BiB3O6 (P21) was studied in r²SCAN with spin-orbit coupling, where its electronic band gap Eg at the r²SCAN+SOC level equals 3.67 eV. In the lab, BiB3O6 (C2) shows a band gap of 4.55 eV (single crystal). Cd2TeSe (P-4m2) was studied in r²SCAN with spin-orbit coupling, where its electronic band gap Eg at the r²SCAN+SOC level equals 0.75 eV.